Computed values

vdW-DF-cx predicts that tetragonal Fe4Ir2GaSn (space group P-4m2, tetragonal) (on the lattice of Fe4Ir2GaGe) has a net magnetization of 1.22 Bohr magnetons per atom.
HSE06 predicts that monoclinic Fe2S3 (space group P2_1/m, monoclinic) (remark: doubtful: it relaxed to a cell whose proportions differ from the given one's by over 8%) has a net magnetization of 0.40 Bohr magnetons per atom.
r2SCAN gives monoclinic Eu2Pd2Ag (space group C2/c, monoclinic) a net magnetization of 2.84 Bohr magnetons per atom.
OFR2 gives hexagonal CoPdNi6 (space group P-6m2, hexagonal) a net magnetization of 0.74 Bohr magnetons per atom.
PBEsol predicts that cubic Cr2CoGe (space group F-43m, cubic) (remark: doubtful) has a net magnetization of 0.26 Bohr magnetons per atom.
PBEsol predicts that tetragonal FeNi4Zn3 (space group P4/mmm, tetragonal) (-1% biaxial strain in the (001) plane) has a net magnetization of 0.40 Bohr magnetons per atom.
GAM predicts that orthorhombic Co5Ge3 (space group Cmmm, orthorhombic) (+2.4% biaxial strain in the (010) plane) has a net magnetization of 0.26 Bohr magnetons per atom.
LDA gives rhombohedral GeTiSe3 (space group R-3, rhombohedral) (at 4.5 GPa) a net magnetization of 0.00 Bohr magnetons per atom.
WC gives monoclinic Ni5Si (space group C2/m, monoclinic) (on the lattice of Cu5Si) a net magnetization of 0.17 Bohr magnetons per atom.
BEEF-vdW gives orthorhombic CoCd2 (space group Fddd, orthorhombic) a net magnetization of 0.37 Bohr magnetons per atom.
PBEsol+U predicts that a sheet of CrOCl (-0.5% uniaxial strain in its plane, at right angles to a shortest lattice vector) has a net magnetization of 1.00 Bohr magnetons per atom.
PBEsol gives cubic MnGe (space group Pm-3m, cubic) a net magnetization of 0.43 Bohr magnetons per atom. Measurements on MnGe (cubic B20 (FeSi type), P213) find a saturation moment per atom of 1 μB (ceramic, high-field magnetisation).
r2SCAN+rVV10 predicts that HgMn3Se3Te (space group P3m1) (spins ferromagnetic) has a net magnetization of 1.88 Bohr magnetons per atom.
HISS predicts that rhombohedral Co5In2Ni (space group R3m, rhombohedral) (remark: doubtful: the cells may be in different spin or electronic states, so their differences needn't come from the stated change) has a net magnetization of 1.37 Bohr magnetons per atom.
r2SCAN gives tetragonal NbMoPt6 (space group P4/mmm, tetragonal) (-1.5% biaxial strain in the (001) plane, other dimensions held) a net magnetization of 0.37 Bohr magnetons per atom.
r2SCAN+SOC predicts that orthorhombic Pb2FeTaO6 (space group Pmm2, orthorhombic) (-1% uniaxial strain along [001]) (remark: not the ground state) has a net magnetization of 0.50 Bohr magnetons per atom.
TM predicts that triclinic Sr2LaRuO6 (space group P-1, triclinic) has a net magnetization of 0.30 Bohr magnetons per atom.
TASK gives Fe4GaAl5 (space group P4/mmm) (spins ferromagnetic) a net magnetization of 0.67 Bohr magnetons per atom.
LDA gives tetragonal FeNiAg2 (space group P4mm, tetragonal) (on the lattice of FeNiCu2) a net magnetization of 0.64 Bohr magnetons per atom.
TM predicts that orthorhombic Mn4Fe3Ni (space group Fmmm, orthorhombic) has a net magnetization of 1.57 Bohr magnetons per atom.
PBEsol gives FePt3B4 (space group Pmm2) a net magnetization of 0.10 Bohr magnetons per atom.
PBEsol gives orthorhombic CoTiO3 (space group Pnma, orthorhombic) a net magnetization of 0.60 Bohr magnetons per atom.
LDA gives tetragonal ScTiMn4 (space group P4/mmm, tetragonal) a net magnetization of 0.00 Bohr magnetons per atom.
r2SCAN predicts that VMnIrRh (space group Pmmm) (remark: doubtful) has a net magnetization of 0.54 Bohr magnetons per atom.
r2SCAN gives FeNi6Cu (space group P4/mmm) a net magnetization of 0.86 Bohr magnetons per atom.
r2SCAN predicts that C2H8MnN2O4Te2 (space group P21/c) (at 8 GPa) has a net magnetization of 0.26 Bohr magnetons per atom.
PBE0-1/3 predicts that hexagonal BaMnCO3F2 (space group P6_3/m, hexagonal) (spins alternating (0001) planes) has a net magnetization of 0.00 Bohr magnetons per atom.
LDA gives L12 PtNi3 (space group Pm-3m) (+3.6% shear strain between [110] and [001]) a net magnetization of 0.54 Bohr magnetons per atom. As measured, unstrained PtNi3 (Cu3Au type (L1_2), ordered, Pm-3m) has a saturation moment per atom of 0.38 μB (annealed, ordered; extrapolated to 0 K).
rVV10 gives triclinic TaVTi2Se8 (space group P-1, triclinic) a net magnetization of 0.13 Bohr magnetons per atom.
r2SCAN-L predicts that Ni9ZnBi2 (space group P4/mmm) has a net magnetization of 0.06 Bohr magnetons per atom.
PBEsol+SOC gives tetragonal Co2AuSn (space group P4/mmm, tetragonal) (-1% biaxial strain in the (100) plane) a net magnetization of 0.30 Bohr magnetons per atom.
HISS predicts that CrCoF6 (space group R-3) has a net magnetization of 0.12 Bohr magnetons per atom.